Q: What does DFT-PBEsol give for Hg2Cd3Se3Te2 (Cm, no. 8)?
A: The volume is 30.6 Å³ per atom.

Task: estimate the DFT-PBEsol result for PdCsBr3 (C2/m, no. 12) (under biaxial strain of +4.5% in the (100) plane).
Answer: energy relative to the unstrained cell 4.135 meV/atom and mean in-plane stress, positive in tension 0.352 GPa

Task: estimate the rVV10 result for GeIBr2 (C2/m) (at 8 GPa).
Answer: calculated smallest direct gap 1.299 eV

Task: estimate the optB86b-vdW+U result for NiO2 (P63mc, no. 186) (remark: without LO-TO splitting).
Answer: top optical phonon 668 cm⁻¹

Task: estimate the RPA@r2SCAN result for Ti5ZrO6 (P-62m, no. 189).
Answer: energy of formation -2.71 eV per atom

Q: What does DFT-PBEsol give for Mg2SiGeO6 (C2/m, no. 12)?
A: The energy of formation is -2.44 eV per atom.

Q: What does PET-OMAD-S (machine-learned potential) give for InGaPBi (P3m1, no. 156)?
A: The energy of formation is -0.06 eV per atom.

Task: estimate the DFT (LDA) result for AlScN2 (P3m1, no. 156) (under biaxial strain of +1% in the (11-20) plane).
Answer: calculated band gap 3.00 eV

Q: What does DFT (r2SCAN) give for WTa2CN2 (Cm, no. 8) (remark: doubtful)?
A: The electron-phonon coupling constant λ is 0.061 and the electrons' mean free path at 300 K is 52.72 nm.

Q: What does OFR2 give for NiGa2S4 (C2/m)?
A: The net moment is 0.00 μB per atom.

Task: estimate the DFT (r2SCAN) result for Ga2Se2Te (I41md, no. 109) (uniaxially strained by -2% along [001]).
Answer: volume 28.8 Å³ per atom
Measurements on unstrained Ga2Se2Te (I41md) find a volume of 28.26 Å³/atom (diffraction).

Q: What does hybrid DFT (HSE06) give for Al5RhW4 (P4/m, no. 83) (at the lattice parameters of Ru4RhAl5)?
A: The calculated band gap is 0.00 eV.